formula; symmetry; system; measured; functional; atomic volume [Å3/atom]
Al5N2SbP2; Cm; -; -; WC; 17.0
CuAl2; Cmmm, No. 65; -; CuAl2 (I4/mcm): volume = 14.96 Å³/atom (diffraction); r²SCAN-L; 14.2
BaRhSi3; I4mm; -; -; DFT (PBEsol); 18.8
alpha-PbO2-type SnO2; Pbcn; -; SnO2 (P42/mnm): volume = 11.92 Å³/atom (diffraction); rigid-ion Morse (force field); 11.8
In2Ga2As3Sb; P3m1; -1% biaxial strain in the (0001) plane; -; GFN1-xTB (tight binding); 26.2
Hf5TiS6; P-62m, No. 189; -; -; r²SCAN-L; 16.8
InAl4SbAs4; R3m; +1% biaxial strain in the (11-20) plane; -; DFT (PBEsol); 25.4
LaNdIn2O2; Imma; -; -; r2SCAN meta-GGA; 23.3
La2CuOsSi6; Amm2, No. 38; -; -; r2SCAN meta-GGA; 18.0
GaAlNSb; P-4m2, No. 115; -; -; HSE06 hybrid DFT; 18.3
Na2BrCl; P4/mmm, No. 123; 3/3 SL; -; PET-OMAD-S+D3(BJ) (machine-learned potential); 22.8
MgCdZn3S5; R3m, No. 160; ε_biax = +2% in the (0001) plane; -; PET-OMat-S (machine-learned potential); 22.5
Cd3Zn4Se7; R3, No. 146; -; -; DFT (PBEsol); 24.6
Y2ScRh3Ni3In3; Imm2, No. 44; ε_biax = +0.5% in the (010) plane; -; PET-OMAD-S (machine-learned potential); 16.7
wurtzite CdS; P6_3mc, No. 186; -; volume = 25.12 Å³/atom (diffraction); rSCAN; 25.4
HfMo2N; P4/nmm, No. 129; -; -; PET-OMat-S (machine-learned potential); 13.9
MgSc2Se; R-3m, No. 166; -; -; DFT (PBEsol); 22.3
GaAl4P5; I-4m2, No. 119; -; -; MACE-MPA-0 (machine-learned potential); 20.7
GaBP2; P3m1, No. 156; -; -; PET-OMat-S (machine-learned potential); 16.0
Ca3AtI5; R3, No. 146; -; -; HSE06+D3; 42.7
B3AlPSb3; R3m, No. 160; -; -; HSEsol; 18.2
Zr6RuAlC4; P-6m2, No. 187; -; -; r2SCAN meta-GGA; 15.4
Mg2Hg2Se3Te; P3m1, No. 156; -; -; r2SCAN meta-GGA; 29.6
Ga2Se5; I4/m, No. 87; -; -; AM05; 24.9